DFT results

1. Y5Se7 in C2/m: hybrid DFT (HSE06) calculated bandgap energy 0.0 eV
2. Sc2CoGaGe in C2/m, -4.5% [100] uniaxial strain, lateral dimensions fixed: DFT (r2SCAN) (remark: doubtful) energy difference ΔE with respect to the unstrained lattice 22.33 meV atom⁻¹
3. BeZnHg3Te5 in Pm, -2% biaxial strain in the (001) plane: hybrid DFT (HSE06) volume per atom 31 Å³ per atom
4. BaLa2SnO6 in P4/mmm: SevenNet-0 (machine-learned potential) volume per atom 19 Å³ per atom
5. CuCd2InS4 in Cm: DFT (r2SCAN) average Cu-site bond length (4 nearest neighbors) 2.349 Å
6. Sc3Pd2Cu in P-3m1: DFT (r2SCAN) C33 171.3 GPa, C44 35.28 GPa, Hill-averaged Poisson ratio 0.348, polycrystalline longitudinal sound velocity 5.020 km/s, transverse elastic wave velocity in the polycrystal 2.422 km/s, Debye temperature Θ_D from the average sound velocity 311.6 K
7. Li2CdSn in F-43m, in the unit cell of Li2MgSn: hybrid DFT (HSE06) calculated bandgap energy 0.0 eV
8. Ba2FeH6 in Fm-3m: PET-OMat-S (machine-learned potential) polycrystalline longitudinal sound velocity 3.942 km/s, transverse elastic wave velocity in the polycrystal 2.189 km/s, Debye temperature Θ_D from the average sound velocity 302.9 K
9. Sc2ZrAs3 in I4/mmm: DFT (r2SCAN) formation energy from the elements -1.5 eV/atom
10. W10O29 in P2/m, strained +2.4% in shear between [001] and [010]: DFT (r2SCAN) N(E) within ~0.4 eV of E_F 0.110 states/eV per atom, shear component of the stress tensor 1.470 GPa
11. ordered Sn0.5Ge2.5C in Pmm2: DFT (r2SCAN) formation energy from the elements 0.4 eV/atom
12. Au7Cu in Fmmm: r²SCAN+rVV10 N(E) within ~0.2 eV of E_F 0.263 states/eV per atom
13. Ge3SSe3Te2 in Cm: rev-vdW-DF2 average Ge-site bond length (6 nearest neighbors) 2.689 Å
14. Ga3As2Sb in P-3m1: SCAN N(E) within ~0.2 eV of E_F 0.399 states/eV per atom
15. AgIn6Sb in P4/mmm: r²SCAN+SOC N(E) within ~0.2 eV of E_F 0.435 states/eV per atom
16. W6NiGa in Pm-3, (110) biaxial strain, ε = +1.2%: OFR2 N(E) within ~0.2 eV of E_F 0.579 states/eV per atom
17. VAu3 in Pm-3m: TPSS N(E) within ~0.2 eV of E_F 0.849 states/eV per atom, mean Fermi velocity ⟨v_F⟩ 3.066 10⁵ m/s, spin polarisation near the Fermi level 42.47 %, maximum spin magnetic moment on a single atom 2.499 Bohr magnetons
18. alpha-GeSe, +0.75% uniaxial deformation along [010]: GW (G0W0 from r²SCAN) calculated min. direct gap 1.393 eV [measured: unstrained GeSe (Pnma): smallest direct gap 1.15 eV (single crystal, room-temperature absorption)]
19. quadruple perovskite YCr4Cu3O12: DFT (PBEsol) N(E) within ~0.4 eV of E_F 0.445 states/eV per atom, spin polarisation near the Fermi level 65.22 %, polycrystalline shear modulus in the Voigt-Reuss-Hill approximation 114.0 GPa, aggregate Young's modulus Y (VRH) 295.4 GPa, C11 403.1 GPa, C12 159.7 GPa
20. Pb6CdSTe6 in R3m, (0001) biaxial strain, ε = +1%: DFT (PBEsol) volume per atom 32 Å³ per atom
21. LaNiBi in P63/mmc: PBEsol+DMFT largest local d moment surviving at long times in the paramagnet 0.046 Bohr magnetons, maximum instantaneous local moment of a d shell 0.949 Bohr magnetons, QP mass enhancement 1.114
22. TiVSi in P4/nmm, in the unit cell of HfVSi: MS-B86bl N(E) within ~0.2 eV of E_F 0.598 states/eV per atom
23. Mg3BN3 in P4/mmm, +0.5% uniaxial deformation along [001]: DFT (PBEsol) calculated bandgap energy 0.2 eV
24. ScNi4Zn in F-43m, (001) biaxial strain, ε = -0.75%: MACE-MPA-0 (machine-learned potential) volume per atom 13 Å³ per atom
25. NbCo2Sn in Fm-3m: rMGGAC magnetic moment per atom 0.7 μ_B/atom [measured: saturation moment per atom 0.13 μB (L2_1)]
26. Hf2NbTe6 in P-31c: DFT (r2SCAN) (remark: doubtful: it includes the strain energy of another functional's geometry) formation energy from the elements -0.8 eV/atom
27. Mg2SnHg2Te5 in R3m: SCAN calculated bandgap energy 0.0 eV
28. bcc Ar, under 4 GPa: HSE06+D3 calculated min. direct gap 10.83 eV [measured: Ar (solid, Fm-3m) at ambient pressure: band gap 14.16 eV]
29. VOI in P2/c: PBE0 maximum spin magnetic moment on a single atom 1.636 Bohr magnetons
30. Ni5Mn3 in I4/mmm: DFT (PBEsol) N(E) within ~0.2 eV of E_F 1.026 states/eV per atom, spin polarisation near the Fermi level -0.52 %, C11 324.8 GPa, C12 53.34 GPa, C13 168.1 GPa, C33 188.0 GPa
31. CaTiCl5 in C2/c: SevenNet-0 (machine-learned potential) volume per atom 27 Å³ per atom
32. BaAu in Pnma, +0.75% uniaxial deformation along [010]: PET-MAD-S 1.6 (machine-learned potential) energy difference ΔE with respect to the unstrained lattice 0.160 meV atom⁻¹, σ (uniaxial, tension positive) 0.209 GPa